{"formula": "HgTe", "sg": "P42/mnm", "case": "+1.5% biaxial strain in the (001) plane", "xc": "HSE06", "mean atomic volume [Å3/atom]": 38.1, "experiment": "unstrained HgTe (F-43m): volume 33.85 Å³/atom (diffraction)"}
{"formula": "TaNb3Mo3Al", "sg": "R3, #146", "xc": "PET-OMAD-S (machine-learned potential)", "remark": "without LO-TO splitting", "highest Γ-point phonon frequency [cm⁻¹]": 306}
{"formula": "Ba2Sn3O8", "sg": "C2/m, #12", "case": "+1.5% biaxial strain in the (001) plane", "xc": "vdW-DF-cx", "mean atomic volume [Å3/atom]": 16.4}
{"formula": "Sn3C", "sg": "R-3m, #166", "xc": "PET-OMat-S (machine-learned potential)", "minimum optical phonon frequency ω_min at the Γ point (imaginary modes negative) [cm⁻¹]": -25.90}
{"formula": "MgSc3Ir2", "sg": "P4/mmm, #123", "xc": "r²SCAN", "density of states within about 0.2 eV of the Fermi energy [states/eV per atom]": 0.383, "directionally averaged bare plasma frequency [eV]": 3.993, "in-plane Drude plasma frequency [eV]": 3.721, "free-carrier plasma energy in the c direction [eV]": 4.487, "product of resistivity and electron mean free path, averaged over directions [10⁻¹⁶ Ω m²]": 18.91, "(ρλ)_ab [10⁻¹⁶ Ω m²]": 23.21}
{"formula": "Cs2HgPbSe4", "sg": "I-4", "xc": "PBEsol", "computed direct gap Eg,dir [eV]": 0.399}
{"formula": "ScCo3B2", "sg": "P6/mmm", "case": "+2% uniaxial strain along [11-20]", "xc": "HSE06", "density of states within about 0.2 eV of the Fermi energy [states/eV per atom]": 0.246, "strain energy [meV per atom]": 3.978, "uniaxial tensile stress (negative in compression) [GPa]": 6.769}
{"formula": "Bi4Sb2Se3", "sg": "P-3m1, #164", "xc": "r2SCAN+D3(BJ)", "remark": "without LO-TO splitting", "highest Γ-point phonon frequency [cm⁻¹]": 158}
{"formula": "V5Cr", "sg": "Cmmm, #65", "xc": "r²SCAN", "lattice parameter along the a axis [Å]": 4.152, "length of lattice vector b [Å]": 12.66, "unit-cell parameter c [Å]": 2.943, "density [g/cm3]": 6.583, "mean nearest-neighbour distance [Å]": 2.526, "average bond length from V to its 8 closest atoms [Å]": 2.567}
{"formula": "Bi6WO12", "sg": "R-3, #148", "case": "+4.5% shear strain between [1-100] and [11-20]", "xc": "HSE06", "computed direct gap Eg,dir [eV]": 3.634}
{"formula": "CdSiN2", "sg": "I-42d", "xc": "LDA", "E_form [eV per atom]": -0.83}
{"formula": "Cs2AgBiBr6", "sg": "Fm-3m", "case": "at 2 GPa", "xc": "TASK", "conduction-band effective mass [m_e]": 0.30}